Al (space group No. 225), relaxed from fcc; r2SCAN; volume 15.9 Å³ per atom [observed: volume = 16.60 Å³/atom (diffraction)]